Calculated properties

Within G₀W₀@r2SCAN, monoclinic SrBa₂TeO₆ (C2/m) is found to have a calculated E_g^QP (G₀W₀) of 6.18 eV. monoclinic Sn₃Br₄F₈ (P2₁/c) was studied in G₀W₀@r2SCAN, where its calculated E_g^QP (G₀W₀) equals 4.47 eV. Cs6WO4TeF2 (F-43m) was studied in G₀W₀@r2SCAN, where its calculated E_g^QP (G₀W₀) equals 3.92 eV. Within G₀W₀@r2SCAN, Ruddlesden–Popper Sr3Ti2O7 (I4/mmm) is found to have a calculated E_g^QP (G₀W₀) of 3.84 eV. Experimentally, it has a band gap of 3.14 eV (powder, UV-visible diffuse reflectance). Within G₀W₀@r2SCAN, monoclinic InNbMoO₇ (indium niobium molybdenum oxide) (P2₁/m) is found to have a calculated E_g^QP (G₀W₀) of 3.06 eV. Within G₀W₀@r2SCAN, CaHg3Cd3O6(OH)Cl (C2/m) is found to have a calculated E_g^QP (G₀W₀) of 2.49 eV. Within G₀W₀@r2SCAN, monoclinic N₃H₁₂Ti₄O₆F₇ (C2) is found to have a calculated E_g^QP (G₀W₀) of 4.53 eV. Within G₀W₀@r2SCAN, monoclinic Ac₂La₆O₁₀NF (P2/m) is found to have a calculated E_g^QP (G₀W₀) of 3.88 eV. Within G₀W₀@r2SCAN, monoclinic Rb₃LuH₆ (rubidium lutetium hydride) (P2₁/c) is found to have a calculated E_g^QP (G₀W₀) of 5.87 eV. Within G₀W₀@r2SCAN, monoclinic CdCaP₂S₆ (C2) is found to have a calculated E_g^QP (G₀W₀) of 4.10 eV. Cs2BeI4 (Pnma) was studied in G₀W₀@r2SCAN, where its calculated E_g^QP (G₀W₀) equals 6.32 eV. Within G₀W₀@r2SCAN, tetragonal HoAsO₄ (I4₁/amd) (remark: 4f levels left out) is found to have a calculated E_g^QP (G₀W₀) of 7.23 eV.